Computed values

NaAsF6 (R3) by r2SCAN, of the electrons alone, at long wavelengths -> refractive index 1.322, double refraction 0.002
beta-LiAg (Pm-3m), compare: structure by GGA-PBE -> DFT-PBE energy gap Eg 0.00 eV
Li2Mo3Ir15 (Cmcm) by GGA-PBEsol -> crystallographic density Dx 19.05 g/cm3, density of states at the Fermi energy 0.71 per eV per atom
TiSiTe (P4/nmm) by r²SCAN -> magnetization M 0.00 μB per atom
Ni4BeB4 (P-4m2) by r²SCAN (remark: the magnetic order is undecided) -> highest magnetic moment on any atom 0.09 Bohr magnetons, saturation magnetization 0.04 T, unsigned degree of spin polarisation at EF 17 %, E(lowest non-FM order) − E(FM) 1.6 meV per magnetic atom
CsSb2F7 (C2) by r²SCAN -> theoretical lowest direct bandgap 5.22 eV
SeBr2Cl2 (P2/c) by r2SCAN+rVV10 with independent particles and HSE06's gap, at long wavelengths -> static birefringence Δn (IPA) 0.405, long-wavelength refractive index (IPA) 2.47
Na4Tl15Te20 (I4) by r2SCAN+rVV10 -> V/N 32.6 Å^3/atom
VFeP (F-43m) by GGA-PBE -> crystallographic density Dx 6.01 g/cm3, energy relative to the most stable decomposition products 118 meV atom⁻¹, crystal binding energy relative to isolated atoms 5.31 eV atom⁻¹
Pd3In (P63/mmc) by r²SCAN -> ΔEf -0.48 eV atom⁻¹ [experimental value: Pd3In (I4/mmm): formation enthalpy -212.6 kJ/mol (powder, 320 K, liquid-tin solution calorimetry)]
Li2TeCl6 (Pnnm) by HSE06 -> theoretical lowest direct bandgap 3.36 eV
BaBeB2O5 (C2) by r²SCAN -> optical dielectric constant 2.83
Li2SnTeO6 (Pnn2) by DD-r2SCANH with spin-orbit coupling -> offset of the lowest direct gap above the band gap computed with DD-r²SCANH 0.00 eV
BaPtCd2 (Cmcm) by r²SCAN -> magnetization M 0.00 μB per atom
NaSrCu2P2 (P-3m1) by phonons alone in r2SCAN, at 300 K -> electronic mean free path ℓ at room temperature calculated with r²SCAN 19.1 nm
MgZnPI (Pna21) by r²SCAN -> crystallographic density Dx 3.46 g/cm3, energy relative to the most stable decomposition products 89 meV atom⁻¹, crystal binding energy relative to isolated atoms 2.63 eV atom⁻¹
Lu2Rh3Cd (P-3m1) by r²SCAN -> V/N 17.6 Å^3/atom
CaPbTi2O6 (Pmm2) by r²SCAN -> crystallographic density Dx 5.62 g/cm3, energy relative to the most stable decomposition products 19 meV atom⁻¹, crystal binding energy relative to isolated atoms 6.11 eV atom⁻¹
Rb2BaBiH (P4/mmm) by r²SCAN -> magnetization M 0.00 μB per atom
V2O5 (Pmc21) by r2SCAN, for one domain at 0 K -> magnitude of d33 along [001] 34.3 pC/N
NiAs-type VP by r2SCAN+rVV10 -> ΔEf -0.93 eV atom⁻¹ [experimental value: formation enthalpy -255.2 kJ/mol, or -1.322 eV/atom (298 K)]
Li2Pb2Te3 (P-3m1) by r²SCAN -> ΔEf -0.74 eV atom⁻¹
Li2RhH2 (I4/mmm) by r²SCAN -> r2SCAN plasma frequency 5.34 eV, r2SCAN square-wire resistivity ρ (w = 8 nm, T = 300 K) 13.0 μΩ·cm, phonon-limited resistivity at 77 K from the Ziman formula (r2SCAN) 1.83 μΩ·cm, r2SCAN relative temperature coefficient of the electron-phonon resistivity, d(ln ρ)/dT, at room temperature 0.367 % per K, Drude relaxation time at room temperature 15.8 fs, resistivity anisotropy ρ_max/ρ_min (r2SCAN) 77.52
AgO (I41/a) by r²SCAN -> r2SCAN coherence fraction κC/(κP + κC) at room temperature 9 %, r2SCAN Boltzmann-transport lattice thermal conductivity anisotropy (highest/lowest direction) at room temperature 1.18, lattice thermal conductivity along the least conductive direction at room temperature (BTE, r2SCAN) 3.22 W m⁻¹ K⁻¹, mean fractional phonon linewidth ⟨Γ/ω⟩ at room temperature from r²SCAN 1.6 %, maximum directional lattice thermal conductivity at room temperature from the Boltzmann transport equation with r2SCAN 3.82 W m⁻¹ K⁻¹, cutoff MFP giving half of the total lattice thermal conductivity at room temperature by the BTE with the r2SCAN meta-GGA 6.4 nm
SmAgSe2 (P3m1) by HSE06 (remark: 4f levels left out) -> theoretical lowest direct bandgap 2.55 eV
BaPdO2 (Cmcm) by r2SCAN+rVV10 -> V/N 17.3 Å^3/atom
Sr2CoH6I (R-3m) by HSE06 -> theoretical lowest direct bandgap 4.57 eV
SrLaN3 (P4/mmm) by r²SCAN -> magnetization M 0.00 μB per atom
RbIr4P3 (P4/mmm) by r²SCAN -> ΔEf -0.57 eV atom⁻¹
Al2SeS4 (I4/m) by r2SCAN+rVV10 -> ΔEf -0.81 eV atom⁻¹
LaPd2B2C (I4/mmm) by r²SCAN -> magnetization M 0.00 μB per atom
AgSnP2Se6 (C2) by r2SCAN, from the optical spectrum -> free-carrier plasma energy 1.73 eV